Calculated properties

r2SCAN meta-GGA predicts that monoclinic V<sub>16</sub>Nb<sub>17</sub>Ge<sub>15</sub> (Cm) has a largest atomic moment of 0.70 μB, a magnetisation of 0.00 T and a size of the spin polarisation at Fermi level of 6 %.
r2SCAN+U gives rhombohedral NiCaO<sub>2</sub> (R-3m) a largest atomic moment of 1.70 μB, a magnetisation of 0.00 T and a lead of parallel spins over the best other order of -1 meV per magnetic atom.
HSE06 hybrid DFT predicts that triclinic LiLa<sub>7</sub>Ni<sub>8</sub>O<sub>32</sub> (P1) (remark: the magnetic order is undecided) has a largest atomic moment of 0.86 μB, a magnetisation of 0.00 T and a lead of parallel spins over the best other order of -1 meV per magnetic atom.
r2SCAN meta-GGA predicts that cubic Ru<sub>4</sub>VGe<sub>3</sub> (Im-3m) has a largest atomic moment of 0.80 μB, a magnetisation of 0.07 T, a size of the spin polarisation at Fermi level of 59 % and a lead of parallel spins over the best other order of 15 meV per magnetic atom.
r2SCAN+U predicts that orthorhombic NiSeO<sub>3</sub> (Pnma) has a largest atomic moment of 1.71 μB, a magnetisation of 0.00 T and a lead of parallel spins over the best other order of -19 meV per magnetic atom. In experiments on it, the ordered moment is 2.11 μB (for Ni, 2.3 K, neutron powder diffraction).
r2SCAN+rVV10 predicts that monoclinic Sn<sub>3</sub>In<sub>8</sub>Zn<sub>4</sub>MoSb<sub>15</sub>O (Pm) (remark: the magnetic order is undecided) has a largest atomic moment of 1.41 μB, a magnetisation of 0.00 T, a size of the spin polarisation at Fermi level of 0.00 % and a lead of parallel spins over the best other order of -2 meV per magnetic atom.
r2SCAN meta-GGA gives Tc3Al5B (Cmcm) (remark: the magnetic order is undecided) a largest atomic moment of 0.45 μB, a magnetisation of 0.00 T, a size of the spin polarisation at Fermi level of 0.00 % and a lead of parallel spins over the best other order of -2 meV per magnetic atom.
r2SCAN meta-GGA predicts that V9Mn8Fe2 (R3) has a largest atomic moment of 2.80 μB, a magnetisation of 0.26 T and a size of the spin polarisation at Fermi level of 10 %.
r2SCAN meta-GGA predicts that tetragonal SnFe<sub>5</sub>Y (P4/nmm) (remark: the magnetic order is undecided) has a largest atomic moment of 2.92 μB, a magnetisation of 0.00 T, a size of the spin polarisation at Fermi level of 0.00 % and a lead of parallel spins over the best other order of -1 meV per magnetic atom.
r2SCAN meta-GGA gives monoclinic Mn<sub>2</sub>Cu<sub>3</sub>Sr<sub>3</sub>O<sub>4</sub>Se<sub>3</sub> (Pm) a largest atomic moment of 3.69 μB, a magnetisation of 0.00 T, a size of the spin polarisation at Fermi level of 10 % and a lead of parallel spins over the best other order of -40 meV per magnetic atom.
r2SCAN+rVV10 predicts that triclinic Pd<sub>15</sub>EuSe<sub>32</sub> (P1) (remark: the magnetic order is undecided) has a largest atomic moment of 6.70 μB, a magnetisation of 0.08 T and a lead of parallel spins over the best other order of 0.0 meV per magnetic atom.
r2SCAN meta-GGA gives L12 AuPd<sub>3</sub> (remark: the magnetic order is undecided) a largest atomic moment of 0.26 μB, a magnetisation of 0.14 T, a size of the spin polarisation at Fermi level of 34 % and a lead of parallel spins over the best other order of 3 meV per magnetic atom.
r2SCAN meta-GGA gives hexagonal WNb<sub>2</sub>C<sub>3</sub> (P-62m) (remark: the magnetic order is undecided) a largest atomic moment of 0.09 μB, a magnetisation of 0.10 T, a size of the spin polarisation at Fermi level of 10 % and a lead of parallel spins over the best other order of 1 meV per magnetic atom.
r2SCAN meta-GGA gives cubic VMn<sub>3</sub>N<sub>4</sub> (Pm-3m) a largest atomic moment of 3.30 μB, a magnetisation of 0.31 T, a size of the spin polarisation at Fermi level of 46 % and a lead of parallel spins over the best other order of -102 meV per magnetic atom.
r2SCAN+U gives Be2NiAl2GeO8 (P21/m) a largest atomic moment of 1.70 μB, a magnetisation of 0.00 T and a lead of parallel spins over the best other order of -3 meV per magnetic atom.
r2SCAN+U gives triclinic UCoSrBaO<sub>6</sub> (P-1) a largest atomic moment of 2.61 μB, a magnetisation of 0.00 T and a lead of parallel spins over the best other order of -1 meV per magnetic atom.
r2SCAN meta-GGA predicts that orthorhombic Ir<sub>2</sub>La<sub>2</sub>O<sub>7</sub> (Cmc2<sub>1</sub>) (remark: the magnetic order is undecided) has a largest atomic moment of 0.43 μB, a magnetisation of 0.12 T, a size of the spin polarisation at Fermi level of 43 % and a lead of parallel spins over the best other order of 1 meV per magnetic atom.
r2SCAN meta-GGA gives hexagonal NbC (P-6m2) a largest atomic moment of 0.28 μB, a magnetisation of 0.29 T and a size of the spin polarisation at Fermi level of 14 %.
r2SCAN+U gives TiV2O6 (Cm) a largest atomic moment of 0.78 μB, a magnetisation of 0.00 T and a lead of parallel spins over the best other order of -1 meV per magnetic atom.
r2SCAN+rVV10 predicts that triclinic KV<sub>2</sub>Mo<sub>2</sub>O<sub>12</sub>As (P1) has a largest atomic moment of 1.45 μB, a magnetisation of 0.00 T and a lead of parallel spins over the best other order of -5 meV per magnetic atom.
r2SCAN meta-GGA predicts that FeRuGe3 (P-4c2) has a largest atomic moment of 1.55 μB, a magnetisation of 0.00 T and a lead of parallel spins over the best other order of -68 meV per magnetic atom.
r2SCAN+rVV10 predicts that cubic Co<sub>3</sub>Th<sub>3</sub>Sb<sub>4</sub> (I-43d) has a largest atomic moment of 1.05 μB, a magnetisation of 0.16 T, a size of the spin polarisation at Fermi level of 100 % and a lead of parallel spins over the best other order of 23 meV per magnetic atom.
r2SCAN+U predicts that NiVO4 (P-1) has a largest atomic moment of 0.99 μB, a magnetisation of 0.00 T and a lead of parallel spins over the best other order of -8 meV per magnetic atom.
r2SCAN meta-GGA gives monoclinic ZrMgBr<sub>3</sub> (C2/m) a largest atomic moment of 0.29 μB, a magnetisation of 0.00 T and a lead of parallel spins over the best other order of -11 meV per magnetic atom.